Simulation summary

Calculations on the gas-phase reaction NHCHCHNH → NHCHCHN + H with rev-vdW-DF2//PBE0-D3(BJ) yield a 298 K enthalpy of reaction of 380.8 kJ/mol.

With r2SCAN meta-GGA, we obtain for tetragonal Ge3 Ir1 La1 in I4mm an a-axis lattice constant of 4.451 Å and a c of 10.094 Å. In the lab, it shows a = 4.434 Å (single crystal, 300 K, single-crystal X-ray diffraction).

Calculations on the gas-phase dissociative ionization e⁻ + IrCp(CO)(SMe2) → IrCp(CO) + Me2S⁺ + 2 e⁻ with r2SCAN-D4//ωB97X-D3(BJ) (remark: not checked against measurements; a ground state's spin is unsure) yield a thermochemical onset at 0 K of 10.53 eV.

Calculations on the reaction RuO4 → RuO3* + O* at a full inhibitor layer of aniline (bound by aniline → C6H6N* + ½ H2; 1.9 per nm²), less one molecule per cell, on Ru(0001) (clean surface) (1.57 nm² cell) with rev-vdW-DF2//r2SCAN+rVV10 (remark: not checked against measurements; its electronic state is in doubt) yield a ΔEr for forming the adsorbed products from the non-interacting reactants of -4.78 eV.

With r2SCAN with semicore states, we obtain for an O atom (bonded to 1 In and 3 Zn at 1.99 to 2.20 Å) (the lower in coupling of 2 such) in amorphous In-Zn oxide (In:Zn = 1:2) (defect-free, quenched sample 1) (remark: such values missed their lab check; a learned potential made the glass) a ¹⁷O quadrupolar coupling constant C_Q of 2.39 MHz.

Calculations on the reaction LaCl3(PMe3)* + PMe3(g) → LaCl3(PMe3)2* at a top La atom (originally bonded to 6 O) on bare h-La2O3(0001) slab (1.20 nm² cell) with ωB97M-V//r2SCAN+rVV10 (remark: not checked against measurements; a state may be metastable; the last uptake includes an O atom's return to its site) yield a ligand uptake energy (negative = exothermic) of -0.51 eV.

Calculations on amorphous InGaZnO4 (cooled at 3 K/ps) with HISS (remark: a learned potential made the glass; larger cells give narrower gaps) yield a theoretical gap measured between the tail states of 3.52 eV.

With r2SCAN+rVV10//rev-vdW-DF2, we obtain for the reaction 1/2 [NiCl2]2(g) + 3/2 SiH4(g) → NiSi(s) + 1/2 SiCl4(g) + 3 H2(g) (remark: this method missed its lab check, putting depositions too far uphill) an electronic reaction energy ΔEr of -3.33 eV, a thermodynamic driving force as ΔG of reaction at 200 °C, each gas at 1 bar of -3.88 eV, a thermodynamic driving force as ΔG of reaction at 300 °C, each gas at 1 bar of -3.98 eV and a thermodynamic driving force as ΔG of reaction at 400 °C, each gas at 1 bar of -4.08 eV.

Calculations on gaseous Al2(C6H14NO)2(Me)4 (C6H14NO has SMILES CNCC(C)(C)C[O-]) (from the crystal with space group P21/c, 2 formula units per primitive cell) with rev-vdW-DF2 yield a magnitude of the molecular dipole of 0.00 D, a d_avg(Al–O) of 1.916 Å, a d_avg(Al–C) of 2.003 Å and a d_avg(Al–N) of 2.227 Å.

With transition-state theory on RPBE//r2SCAN+rVV10, we obtain for the etch step Cl2(g) → Cl (held as an anion, near the surface but with no covalent bond to it) + Cl (on the site's own Si and its neighbour Ge), with the surface's Si-Ge parted (the first reaction of Cl2 near the Si-Si back bond of (*Ge)(*GeCl)(*Si)SiCl) on Si0.5Ge0.5(100) (2×1) reconstruction with one Cl on each atom of the dimers (1.22 nm² cell) (remark: r2SCAN+rVV10 missed its lab check on barriers; another bond may react more easily; one random arrangement of the alloy) a log10 r (r in s⁻¹ per free site) from the gas phase at 1 Torr, 25 °C of -17.1, a log10 r (r in s⁻¹ per free site) from the gas phase at 1 Torr, 250 °C of -8.7 and a log10 r (r in s⁻¹ per free site) from the gas phase at 1 Torr, 600 °C of -4.1.

Calculations on gaseous RuH2⁺ (quartet, rearranged, cation of: ruthenium dihydride) with ωB97X-D3(BJ) yield a Ru Hirshfeld charge of 0.86 e, a net charge on each H atom from Hirshfeld population analysis of 0.07 e, a Hirshfeld Nα − Nβ for the Ru atom of 2.95 and a Hirshfeld spin on each H of 0.02.

Calculations on a dangling bond on an N atom bonded to three Ga, near the Si3N4–GaN(1-100) interface (1.0 Å into the GaN from interface 2, total charge 0, reaction: N• + H2 → N-H + H) with HSE06 hybrid DFT (remark: one path at one site in one model; the start was held apart, and is no minimum; not checked against measurements) yield an energy of the final state relative to the initial state of -1.09 eV.

Calculations on Si-terminated MnP-type RhSi(011) with an adlayer of SiCl (axes b < a < c) (1.58 nm² cell) with RPBE//rev-vdW-DF2 (remark: not checked against measurements) yield an adsorbate formation energy, averaged over all adsorbates at 12.6/nm², with respect to SiH4(g), HCl(g) and H2(g) of -0.07 eV.

With HSE06 ΔSCF on r2SCAN+rVV10 geometries, we obtain for a surface O atom (bonded to 2 Ti; level with the surface's top heavy atom; one of 6 alike) of bare anatase TiO2(101) an O 1s BE (vs. E_vac, one-point calibration to experiment) of 535.64 eV and an O 1s binding energy shift relative to the substrate peak of -0.01 eV.

With ωB97M-V//ωB97X-D3(BJ), we obtain for the gas-phase dissociative ionization e⁻ + SnH3(SiMe3) → SnH2(SiMe3)⁺ + H + 2 e⁻ (remark: not checked against measurements) a thermochemical onset at 0 K of 9.70 eV.

With PBEsol ΔSCF on r2SCAN+rVV10 geometries, we obtain for an In atom (in ClIn; bonded to Cl, and to 2 Ru of the surface) of reacted InCl3 (split into ClIn (on Ru) and 2 × Cl (on Al and Ru)) on bare RuAl(110) (coverage 1.00 per nm²) (remark: not checked against measurements; other products may be lower) an indium 3d5/2 core-electron binding energy shift (ΔCEBE) from In bonded to 3 Cl in gaseous InCl3, after addition of the work function of the surface without adsorbate of -4.51 eV.